Simulation summary

Rb6PdH2 (I4/mmm) by r2SCAN+rVV10 => cell volume per atom 49 Å^3/atom
ZnBeTe2 (P-4m2) by r2SCAN+rVV10 => cell volume per atom 25 Å^3/atom
Rh2O3(II)-type In$_2$O$_3$ by DFT-r2SCAN => cell volume per atom 12 Å^3/atom [measured: In2O3 (R-3c): volume 12.61 Å³/atom (diffraction)]
CuAg$_2$O$_4$ (I4$_1$/a) by r2SCAN+U => cell volume per atom 14 Å^3/atom